revPBE+D3 run on smithsonite (ZnCO3) (R-3c) finished: bulk modulus B = 124 GPa [measured: bulk modulus 124 GPa (compression equation of state)]
OFR2 run on chalcopyrite-type ZnSiP2 finished: bulk modulus B = 92 GPa [measured: bulk modulus 97.5 GPa (powder)]
revPBE, Reuss's bound, as under hydrostatic pressure run on kagome metal CsTi3Bi5 finished: bulk modulus B = 13 GPa
B3LYP run on xenotime TmPO4 finished: bulk modulus B = 150 GPa [measured: bulk modulus 144 GPa (zircon, 300 K, high-pressure XRD)]